GGA-PBE gives orthorhombic Hf$_2$AlCsS$_5$O in Amm2 an atomic volume of 24 Å3/atom.

LDA predicts that rhombohedral Ga$_2$Al$_3$Sb$_3$As$_2$ in R3m has a theoretical band gap E$_g$ of 0.0 eV.

PET-OMat-S (machine-learned potential) gives LaOs3Pb2 in P6/mmm a Hill shear modulus of 38.45 GPa, a polycrystalline Young's modulus (Hill) of 105.7 GPa, a second-order elastic constant C$_{11}$ of 176.5 GPa, a second-order elastic constant C$_{12}$ of 103.2 GPa, a second-order elastic constant C$_{13}$ of 120.4 GPa and a second-order elastic constant C$_{33}$ of 236.0 GPa.

PBE+D3(BJ) predicts that rhombohedral NbBiC$_2$ in R3m has a formation enthalpy of 0.8 eV per atom.

GGA-PBEsol gives tetragonal AlGaScN$_3$ in I4mm ((001) in-plane biaxial strain of -3%) (remark: doubtful) a static dielectric constant κ of 48.

HSE gives cubic TiBaO$_3$ in Pm-3m a theoretical band gap E$_g$ of 3.1 eV. When it is measured, the band gap is 3.41 eV (thermal gap from high-temperature equilibrium conductivity (above 600 C), conductivity minimum vs PO2).

r²SCAN+D4 gives orthorhombic GaAlCu$_2$O$_4$ in Imm2 ((001) in-plane biaxial strain of +0.5%) a conduction-band effective mass of 0.56 m_e.

HSE06@PBE gives tetragonal InRbS$_2$ in I-42d a theoretical band gap E$_g$ of 2.8 eV.

LAK gives orthorhombic SnCuNi$_2$ in Amm2 an electronic DOS in a window of about ±0.2 eV centered on the Fermi energy of 0.585 states/eV per atom.

GFN1-xTB (tight binding) predicts that Si7Ge in P-43m has an atomic volume of 22 Å3/atom.

GGA-PBE gives orthorhombic ordered CuTa$_{0.5}$Nb$_{0.5}$S$_3$ in Pmc2$_1$ a formation enthalpy of -0.8 eV per atom.

SevenNet-l3i5 (machine-learned potential) gives monoclinic Nb$_2$TaTi$_2$N$_5$ in C2/m ((010) in-plane biaxial strain of +2%) an atomic volume of 11 Å3/atom.

r²SCAN predicts that L21-AlNi$_2$Ti has a B$_0$ of 181 GPa.

GGA-PBE predicts that orthorhombic CuFeRe$_2$ in Pmm2 (-1.2% [001] uniaxial strain) has a net magnetic moment μ of 0.4 Bohr magnetons per atom.

HSE06@PBE predicts that trigonal Li$_3$Na$_3$As$_2$ in P3m1 has a theoretical smallest valence-to-conduction band gap at the same k-point of 1.305 eV.

GGA-PBE predicts that monoclinic Ti$_8$Si$_5$Ge$_3$ in Cm (external pressure of 2 GPa) has an a-axis length of 9.906 Å, a lattice constant b of 7.802 Å, a c of 6.622 Å, a crystal density of 5.039 g/cm^3, a ⟨d$_{NN}$⟩ of 2.524 Å and a minimum distance from Ti to its nearest neighbors of 2.500 Å.

HSE predicts that cubic Li$_2$O in Pn-3m has a theoretical smallest valence-to-conduction band gap at the same k-point of 4.760 eV.

RPBE predicts that trigonal Al$_2$SrSi$_2$ in P-3m1 has an electronic DOS in a window of about ±0.2 eV centered on the Fermi energy of 0.124 states/eV per atom.

GGA-PBE predicts that rhombohedral bismuth iron aluminum oxide Bi$_2$FeAlO$_6$ in R3 (-1.5% uniaxial strain along [0001]) (remark: not the ground state) has a largest local magnetic moment (spin contribution) of 4.133 μ_B.

GGA-PBEsol predicts that SnGeS2 in P1 has a hole conductivity effective mass (directional harmonic mean) of 0.401 m_e.

LDA gives triclinic MoVTaO$_8$ in P1 (P1 chemical order, 100% hetero-pairs) (remark: doubtful: the cell's symmetry or starting geometry may have kept it from a lower structure) a hole conductivity effective mass (directional harmonic mean) of 1.769 m_e.

HSE06@PBE predicts that trigonal LuLaO$_3$ in P3m1 ((0001) in-plane biaxial strain of +0.75%) has a theoretical band gap E$_g$ of 6.0 eV. As measured, LuLaO3 (Pnma) has an optical gap of 5.6 eV (at an unstated temperature, on a single crystal).

GGA-PBEsol predicts that tetragonal NaPAsI in P4mm has a min. optical phonon freq. at Γ (imag. as negative) of 52.46 cm^-1.

GGA-PBE gives Sm2Mn2Ni15 in R-3m an a-axis length of 8.341 Å and a c of 12.22 Å.

PET-OMAD-S (machine-learned potential) gives tetragonal Ti$_2$PbBaO$_6$ in P4/mmm (external pressure of 10 GPa) a min. optical phonon freq. at Γ (imag. as negative) of -59.17 cm^-1.

LDA predicts that orthorhombic AlIn$_4$P$_2$Sb$_3$ in Imm2 (remark: doubtful: it includes the strain energy of another functional's geometry) has a formation enthalpy of -0.1 eV per atom.

PBE0@PBE gives tetragonal HfO$_2$ in P4$_2$/nmc ((001) in-plane biaxial strain of +1%) a theoretical smallest valence-to-conduction band gap at the same k-point of 7.220 eV. When unstrained HfO2 (monoclinic, P21/c) is measured, the smallest direct gap is 5.61 eV (powder, 300 K, diffuse reflectance).

GGA-PBE predicts that trigonal ZnPbSSe in P3m1 (external pressure of 4 GPa) has an a-axis length of 3.995 Å, a c of 23.09 Å, a crystal density of 5.987 g/cm^3, a ⟨d$_{NN}$⟩ of 2.508 Å, a minimum distance from S to its nearest neighbors of 2.361 Å and a maximum first-shell bond length around sulfur of 2.961 Å.

PBE+D3(BJ) gives Zn5S4Se in R3m (-2.25% uniaxial strain along [11-20]) a hole conductivity effective mass (directional harmonic mean) of 0.410 m_e.

MACE-MPA-0+D3(BJ) (machine-learned potential) predicts that La2TaNbO8 in P2 has a B$_0$ of 139 GPa.

GGA-PBEsol predicts that MoPt2Si3 in Pmc21 (-1.5% uniaxial strain along [001], other dimensions held) has a ⟨d$_{NN}$⟩ of 2.424 Å, a minimum distance from Mo to its nearest neighbors of 2.508 Å and a maximum first-shell bond length around molybdenum of 2.909 Å.

GGA-PBE predicts that rhombohedral NbZr$_2$Hf$_2$N$_5$ in R3m ((0001) in-plane biaxial strain of -1.5%) has an electronic DOS in a window of about ±0.2 eV centered on the Fermi energy of 0.320 states/eV per atom, an energy relative to the unstrained structure of 7.704 meV per atom and a ⟨σ$_∥$⟩ (tension positive) of -6.818 GPa.